Simulation summary

compound	symmetry	system	theory	remark	result	observed
TiMo	No. 221	-	LDA	-	density of states within about 0.2 eV of the Fermi level 1.673 states/eV per atom; mean Fermi velocity 4.255 10⁵ m/s; Drude plasma energy (mean over directions) 8.686 eV; resistivity times mean free path, ρλ (mean over directions) 3.656 10⁻¹⁶ Ω m²	-
monoclinic CoSb2	-	+1.2% [100] uniaxial strain	PBEsol	-	longest distance from Co to its first shell of neighbours 2.573 Å; mean transverse strain -0.342 %	-
In5NP3As	No. 9	Cc configuration, 47% heteroatomic pairs	PBE+D3(BJ)	-	energy of formation -0.09 eV/atom	-
LiBO2	I-42d	-1.5% uniaxial strain along [001]	GW (G0W0 from PBE)	-	calculated band gap 9.98 eV	unstrained LiBO2 (P21/c): optical gap 7.56 eV (vacuum-UV transmission cutoff)
VNbS4	-	2D sheet, uniaxially strained by +2% along a shortest lattice vector	PBE	-	net moment 0.29 μB/atom	-
ordered Cd0.5Zn0.5Se0.5Te0.25S0.25	No. 156	-	optB88-vdW	-	volume 27.4 Å³/atom	-
GaBP2	No. 156	-	vdW-DF-C09	-	mean electron mass 0.31 m_e	-
InGaAl2O6	R3	-	MACE-MPA-0+D3(BJ) (machine-learned potential)	-	lowest optical phonon at the zone centre (negative if imaginary) 162.9 cm⁻¹	-
CuAlAsCl	No. 160	-	PET-OMat-S (machine-learned potential)	-	lowest optical phonon at the zone centre (negative if imaginary) -47.22 cm⁻¹	-
ordered Ba0.5Sr0.5TiO3	No. 107	+2.4% (001) biaxial strain	r2SCAN	doubtful	hole mass (harmonic mean over directions) 1.198 m_e	-
PbMg2Se3	No. 164	-	SCAN	doubtful: it includes the strain energy of another functional's geometry	energy of formation -1.10 eV/atom	-
VWN2	No. 25	pressurized to 5 GPa	PBEsol	-	density of states within about 0.2 eV of the Fermi level 0.463 states/eV per atom; mean Fermi velocity 4.099 10⁵ m/s	-